DFT results

[r²SCAN+rVV10] CuRb2Sb [#63]: enthalpy of formation = -0.38 eV/atom
[r²SCAN+rVV10] Ba4BiAsO [I4mm]: enthalpy of formation = -1.77 eV/atom
[HSE06 hybrid DFT] NbK3S4 [#217]: enthalpy of formation = -1.32 eV/atom
[r2SCAN meta-GGA] Mg2SrAs2 [#139]: enthalpy of formation = -1.02 eV/atom
[r²SCAN+rVV10] Sn6TiF16 [#15]: enthalpy of formation = -2.73 eV/atom
[r2SCAN meta-GGA] VAg3O4 [#121]: enthalpy of formation = -1.23 eV/atom
[HSE06 hybrid DFT] roquesite (InCuS2): enthalpy of formation = -0.64 eV/atom; vs lab value: formation enthalpy -222 kJ/mol (give or take 0.034, from 902 to 1,110 K, by Knudsen-cell mass spectrometry)
[DFT (PBEsol)] AgKCl2 [#31]: enthalpy of formation = -1.20 eV/atom
[r2SCAN meta-GGA] NaLaRuH6 [F-43m]: enthalpy of formation = -0.60 eV/atom
[r2SCAN meta-GGA] Nb2ScBiO8 [#5]: enthalpy of formation = -2.78 eV/atom
[optB86b-vdW] GeBrCl [#7]: enthalpy of formation = -0.74 eV/atom
[vdW-DF3-opt2] LuSeS [#129]: enthalpy of formation = -1.63 eV/atom
[HSE06 hybrid DFT] ScMg4PS4 [#129]: enthalpy of formation = -1.59 eV/atom
[r²SCAN+rVV10] NaNb2O4Br3 [Cmm2]: enthalpy of formation = -2.19 eV/atom
[r2SCAN meta-GGA] TiSiS [#139]: enthalpy of formation = -0.97 eV/atom
[r²SCAN+rVV10] WI4F2 [#12]: enthalpy of formation = -1.00 eV/atom